Computed values

HfNb<sub>2</sub>CN<sub>2</sub> in Imm2, uniaxial strain ε = +1.2% along [010]
functional: PET-MAD-S 1.6 (machine-learned potential)
cell volume per atom: 11.4 A^3/atom

ordered CuIn<sub>0.5</sub>Al<sub>0.5</sub>O<sub>2</sub> in R-3m
functional: MACE-MPA-0 (machine-learned potential)
cell volume per atom: 12.3 A^3/atom

Lu<sub>2</sub>Fe<sub>3</sub>Si<sub>5</sub> in Ibam
functional: r2SCAN meta-GGA
cell volume per atom: 14.1 A^3/atom

Cu2O in Pn-3m
functional: PET-OMAD-S (machine-learned potential)
cell volume per atom: 12.6 A^3/atom
experimental value: volume = 12.97 Å³/atom (diffraction)

Sn<sub>3</sub>S<sub>5</sub>Se in P3m1, biaxially strained by -0.75% in the (0001) plane
functional: PET-OMAD-S+D3(BJ) (machine-learned potential)
cell volume per atom: 21.3 A^3/atom

TiGeSi<sub>2</sub>O<sub>8</sub> in P3m1
functional: MACE-MPA-0 (machine-learned potential)
cell volume per atom: 19.9 A^3/atom

Al<sub>4</sub>HfZrC<sub>5</sub> in R3m, biaxially strained by -3% in the (0001) plane
functional: SevenNet-l3i5 (machine-learned potential)
cell volume per atom: 11.5 A^3/atom

L11 CoPt, ferromagnetic (0001) planes stacked antiferromagnetically
functional: GGA-PBE
cell volume per atom: 13.6 A^3/atom
experimental value: CoPt (P4/mmm): volume = 13.34 Å³/atom (diffraction)

RuCoAl2 in I4/mmm, +2% uniaxial strain along [100]
functional: GGA-PBEsol
cell volume per atom: 12.4 A^3/atom

YAu<sub>2</sub>Si<sub>2</sub> in I4/mmm
functional: GGA-PBEsol
cell volume per atom: 18.0 A^3/atom

Ba3ZrTi2O9 in P4mm, at 5 GPa
functional: GGA-PBEsol
cell volume per atom: 12.9 A^3/atom

CoTa<sub>2</sub> in Fm-3m
functional: SevenNet-0 (machine-learned potential)
cell volume per atom: 17.2 A^3/atom
experimental value: CoTa2 (I4/mcm): volume = 15.49 Å³/atom (diffraction)

ordered CdS<sub>0.5</sub>Se<sub>0.5</sub> in Cm
functional: Stillinger-Weber (force field)
cell volume per atom: 26.2 A^3/atom

ordered CdS<sub>0.4</sub>Se<sub>0.4</sub>Te<sub>0.2</sub> in I4mm
functional: GGA-PBEsol
cell volume per atom: 22.5 A^3/atom

ZrNb<sub>2</sub>TaSi<sub>8</sub> in C222
functional: PET-OMat-S (machine-learned potential)
cell volume per atom: 15.2 A^3/atom

Sr2TiSnO6 in Fm-3m
functional: MACE-MPA-0+D3(BJ) (machine-learned potential)
cell volume per atom: 12.7 A^3/atom

tantalum monocarbide in R-3m
functional: GGA-PBEsol
cell volume per atom: 13.4 A^3/atom
experimental value: TaC (Fm-3m): volume = 11.04 Å³/atom (diffraction)

Al4NP2As in Amm2, at 8 GPa
functional: GFN1-xTB (tight binding)
cell volume per atom: 17.5 A^3/atom

InGa5N6 in P3m1
functional: r2SCAN meta-GGA
cell volume per atom: 12.3 A^3/atom

calcite-type strontium carbonate, uniaxial strain ε = -3% along [1-100]
functional: GGA-PBEsol
cell volume per atom: 14.2 A^3/atom
experimental value: unstrained SrCO3 (Pnma): volume = 12.95 Å³/atom (diffraction)

AuSbPI in Pmc2<sub>1</sub>, at p = 4 GPa
functional: PBE+D3(BJ)
cell volume per atom: 23.0 A^3/atom

ordered Hf<sub>0.5</sub>Zr<sub>0.5</sub>VS<sub>4</sub> in P2/m, moments aligned ferromagnetically
functional: PBE+D3(BJ)
cell volume per atom: 18.8 A^3/atom

ordered PbSe<sub>0.5</sub>Te<sub>0.5</sub> in P4/mmm, uniaxial strain ε = +1.5% along [110]
functional: r2SCAN meta-GGA
cell volume per atom: 32.8 A^3/atom

ordered Ge<sub>0.5</sub>Si<sub>2.5</sub>N<sub>4</sub> in Pm, uniaxial strain ε = -2.25% along [001]
functional: GFN1-xTB (tight binding)
cell volume per atom: 11.5 A^3/atom

Mo6GaP in Pm-3
functional: PET-OMAD-S (machine-learned potential)
cell volume per atom: 14.4 A^3/atom

sodium ferrite in C2/m
functional: GGA-PBE
cell volume per atom: 10.9 A^3/atom
experimental value: NaFeO2 (Pna21): volume = 13.60 Å³/atom (diffraction)

Cu<sub>5</sub>HgSbO<sub>6</sub> in P-31c
functional: SevenNet-0 (machine-learned potential)
cell volume per atom: 12.6 A^3/atom

ordered CuIn<sub>0.75</sub>Al<sub>0.25</sub>O<sub>2</sub> in P2/m, uniaxial strain ε = +0.5% along [001]
functional: r2SCAN meta-GGA
cell volume per atom: 12.8 A^3/atom

ordered ScIn<sub>0.5</sub>Ga<sub>0.5</sub>O<sub>3</sub> in P-3m1
functional: DFT-LDA
cell volume per atom: 11.7 A^3/atom

ordered CdBiS<sub>2</sub>I<sub>0.5</sub>Br<sub>0.5</sub> in Cm, biaxially strained by +3.6% in the (001) plane
functional: PET-OMAD-S (machine-learned potential)
cell volume per atom: 26.2 A^3/atom

Na<sub>3</sub>OCl in Pm-3m, biaxially strained by +2% in the (111) plane
functional: PBEsol+D3(BJ)
cell volume per atom: 17.6 A^3/atom
experimental value: unstrained Na3OCl (Pm-3m): volume = 18.18 Å³/atom (diffraction)

ordered SrHf<sub>0.5</sub>Ti<sub>0.5</sub>O<sub>3</sub> in Amm2, biaxially strained by +1.5% in the (001) plane
functional: r2SCAN meta-GGA
cell volume per atom: 13.3 A^3/atom